With PBEsol, we obtain for CdZn4S4Se [I-4m2, no. 119] a single-crystal elastic constant C13 of 60.47 GPa, a single-crystal elastic constant C33 of 97.33 GPa, a single-crystal elastic constant C44 of 39.33 GPa, a Poisson's ratio from the Hill-averaged bulk and shear moduli of 0.324, a polycrystalline longitudinal sound velocity of 4.886 km s⁻¹ and a polycrystalline transverse sound velocity of 2.495 km s⁻¹. With PBEsol, we obtain for RhCo3Ni2 [P3m1, no. 156] a single-crystal elastic constant C13 of 139.6 GPa, a single-crystal elastic constant C33 of 438.7 GPa, a single-crystal elastic constant C44 of 89.74 GPa, a maximum local spin moment of 1.756 μ_B, a Poisson's ratio from the Hill-averaged bulk and shear moduli of 0.302 and a polycrystalline longitudinal sound velocity of 6.264 km s⁻¹. With PBEsol, we obtain for Fe3Pt [I4/mmm, no. 139] a single-crystal elastic constant C13 of 155.8 GPa, a single-crystal elastic constant C33 of 199.0 GPa, a single-crystal elastic constant C44 of 75.65 GPa, a maximum local spin moment of 2.665 μ_B and a Poisson's ratio from the Hill-averaged bulk and shear moduli of 0.391. In experiments on Fe3Pt (Pm-3m), the ordered moment is 2.7 μB (for Fe). Calculations on CrPd8 [I4/mmm] with r2SCAN (remark: not the ground state) yield a single-crystal elastic constant C13 of 156.8 GPa, a single-crystal elastic constant C33 of 209.1 GPa, a single-crystal elastic constant C44 of 69.37 GPa, a maximum local spin moment of 3.326 μ_B, a Poisson's ratio from the Hill-averaged bulk and shear moduli of 0.376 and a polycrystalline longitudinal sound velocity of 4.613 km s⁻¹. Calculations on Sr2AgZn [P4/mmm, no. 123] with PBEsol yield a single-crystal elastic constant C13 of 21.06 GPa, a single-crystal elastic constant C33 of 50.05 GPa, a single-crystal elastic constant C44 of 20.30 GPa, a Poisson's ratio from the Hill-averaged bulk and shear moduli of 0.252, a polycrystalline longitudinal sound velocity of 3.294 km s⁻¹ and a polycrystalline transverse sound velocity of 1.897 km s⁻¹. Calculations on In6AlP7 [R3m] with PBEsol yield a single-crystal elastic constant C13 of 39.37 GPa, a single-crystal elastic constant C33 of 130.2 GPa, a single-crystal elastic constant C44 of 29.49 GPa, a Poisson's ratio from the Hill-averaged bulk and shear moduli of 0.291 and an empirical-model Hv of 5.082 GPa. Calculations on Mn2FePdNi2 [P4mm, no. 99] with PBEsol yield a single-crystal elastic constant C13 of 168.6 GPa, a single-crystal elastic constant C33 of 230.1 GPa, a single-crystal elastic constant C44 of 112.1 GPa, a maximum local spin moment of 3.545 μ_B, a Poisson's ratio from the Hill-averaged bulk and shear moduli of 0.326 and a polycrystalline longitudinal sound velocity of 5.514 km s⁻¹. Calculations on Cs2CuAuI6 [I4/mmm, no. 139] with PBEsol yield a single-crystal elastic constant C13 of 4.51 GPa, a single-crystal elastic constant C33 of 26.80 GPa, a single-crystal elastic constant C44 of 3.48 GPa, a Poisson's ratio from the Hill-averaged bulk and shear moduli of 0.298, a polycrystalline longitudinal sound velocity of 1.981 km s⁻¹ and a polycrystalline transverse sound velocity of 1.063 km s⁻¹. With HSE06, we obtain for IrCo2Ni [P4/mmm] a single-crystal elastic constant C13 of 177.2 GPa, a single-crystal elastic constant C33 of 242.6 GPa, a single-crystal elastic constant C44 of 119.7 GPa, a maximum local spin moment of 2.363 μ_B and a Poisson's ratio from the Hill-averaged bulk and shear moduli of 0.344. Calculations on FrRb2Br3 [P-3m1, no. 164] with PBEsol yield a single-crystal elastic constant C13 of 10.94 GPa, a single-crystal elastic constant C33 of 18.29 GPa, a single-crystal elastic constant C44 of 10.47 GPa, a Poisson's ratio from the Hill-averaged bulk and shear moduli of 0.294, a polycrystalline longitudinal sound velocity of 2.298 km s⁻¹ and a polycrystalline transverse sound velocity of 1.241 km s⁻¹. Calculations on ZnSiO3 [R3m, no. 160] with PBEsol yield a single-crystal elastic constant C13 of 124.7 GPa, a single-crystal elastic constant C33 of 438.6 GPa, a single-crystal elastic constant C44 of 87.13 GPa and a Poisson's ratio from the Hill-averaged bulk and shear moduli of 0.352. Calculations on TaCrAlC [P-6m2, no. 187] with PBEsol yield a single-crystal elastic constant C13 of 123.8 GPa, a single-crystal elastic constant C33 of 315.4 GPa, a single-crystal elastic constant C44 of 137.1 GPa, a maximum local spin moment of 0.219 μ_B, a Poisson's ratio from the Hill-averaged bulk and shear moduli of 0.224 and a polycrystalline longitudinal sound velocity of 6.304 km s⁻¹. Calculations on Fe3Co3Ni [I4mm, no. 107] with PBEsol yield a single-crystal elastic constant C13 of 168.0 GPa, a single-crystal elastic constant C33 of 293.3 GPa, a single-crystal elastic constant C44 of 114.2 GPa, a maximum local spin moment of 2.516 μ_B, a Poisson's ratio from the Hill-averaged bulk and shear moduli of 0.334 and a polycrystalline longitudinal sound velocity of 5.922 km s⁻¹. Calculations on Co7Pd3 [P-6m2] with PBEsol yield a single-crystal elastic constant C13 of 134.4 GPa, a single-crystal elastic constant C33 of 393.6 GPa, a single-crystal elastic constant C44 of 78.72 GPa, a maximum local spin moment of 1.893 μ_B and a Poisson's ratio from the Hill-averaged bulk and shear moduli of 0.314. With PBEsol, we obtain for Co2Pt2Ni3 [I4/mmm, no. 139] a single-crystal elastic constant C13 of 206.6 GPa, a single-crystal elastic constant C33 of 282.7 GPa, a single-crystal elastic constant C44 of 130.9 GPa, a maximum local spin moment of 1.793 μ_B, a Poisson's ratio from the Hill-averaged bulk and shear moduli of 0.325 and a polycrystalline longitudinal sound velocity of 5.239 km s⁻¹. With PBEsol, we obtain for ScVAu4 [P4/mmm, no. 123] a single-crystal elastic constant C13 of 113.0 GPa, a single-crystal elastic constant C33 of 281.3 GPa, a single-crystal elastic constant C44 of 79.51 GPa, a maximum local spin moment of 1.550 μ_B and a Poisson's ratio from the Hill-averaged bulk and shear moduli of 0.349. With PBEsol, we obtain for CrPdAg2 [P4/mmm, no. 123] a single-crystal elastic constant C13 of 112.8 GPa, a single-crystal elastic constant C33 of 181.6 GPa, a single-crystal elastic constant C44 of 74.57 GPa, a maximum local spin moment of 3.677 μ_B, a Poisson's ratio from the Hill-averaged bulk and shear moduli of 0.331 and a polycrystalline longitudinal sound velocity of 4.557 km s⁻¹. Calculations on ZrNi2Cu [I4/mmm] with PBEsol yield a single-crystal elastic constant C13 of 142.5 GPa, a single-crystal elastic constant C33 of 246.9 GPa, a single-crystal elastic constant C44 of 86.14 GPa, a Poisson's ratio from the Hill-averaged bulk and shear moduli of 0.329, a polycrystalline longitudinal sound velocity of 5.554 km s⁻¹ and a polycrystalline transverse sound velocity of 2.805 km s⁻¹. Calculations on HfGeO4 [I41/amd, no. 141] with PBEsol yield a single-crystal elastic constant C13 of 143.2 GPa, a single-crystal elastic constant C33 of 457.2 GPa, a single-crystal elastic constant C44 of 90.34 GPa, a Poisson's ratio from the Hill-averaged bulk and shear moduli of 0.315, a polycrystalline longitudinal sound velocity of 6.646 km s⁻¹ and a polycrystalline transverse sound velocity of 3.453 km s⁻¹. With r2SCAN, we obtain for NaLiBe2P2 [P-3m1, no. 164] a single-crystal elastic constant C13 of 11.41 GPa, a single-crystal elastic constant C33 of 61.40 GPa, a single-crystal elastic constant C44 of 24.10 GPa, a Poisson's ratio from the Hill-averaged bulk and shear moduli of 0.188, a polycrystalline longitudinal sound velocity of 7.678 km s⁻¹ and a polycrystalline transverse sound velocity of 4.758 km s⁻¹. With PBEsol, we obtain for RbKZn2P2 [P-3m1, no. 164] a single-crystal elastic constant C13 of 10.47 GPa, a single-crystal elastic constant C33 of 53.99 GPa, a single-crystal elastic constant C44 of 17.40 GPa, a Poisson's ratio from the Hill-averaged bulk and shear moduli of 0.215, a polycrystalline longitudinal sound velocity of 4.676 km s⁻¹ and a polycrystalline transverse sound velocity of 2.816 km s⁻¹. With PBEsol, we obtain for Mn2Fe5Al [I4/mmm] a single-crystal elastic constant C13 of 197.9 GPa, a single-crystal elastic constant C33 of 236.9 GPa, a single-crystal elastic constant C44 of 178.1 GPa, a maximum local spin moment of 2.449 μ_B, a Poisson's ratio from the Hill-averaged bulk and shear moduli of 0.324 and a polycrystalline longitudinal sound velocity of 6.380 km s⁻¹. With PBEsol, we obtain for ZrCrAlC [P-6m2] a single-crystal elastic constant C13 of 87.04 GPa, a single-crystal elastic constant C33 of 252.5 GPa, a single-crystal elastic constant C44 of 96.64 GPa, a maximum local spin moment of 1.201 μ_B, a Poisson's ratio from the Hill-averaged bulk and shear moduli of 0.230 and a polycrystalline longitudinal sound velocity of 6.559 km s⁻¹. Calculations on MnFe2Pd4Ni5 [P4/mmm, no. 123] with PBEsol yield a single-crystal elastic constant C13 of 172.1 GPa, a single-crystal elastic constant C33 of 272.7 GPa, a single-crystal elastic constant C44 of 129.3 GPa, a maximum local spin moment of 3.292 μ_B and a Poisson's ratio from the Hill-averaged bulk and shear moduli of 0.306.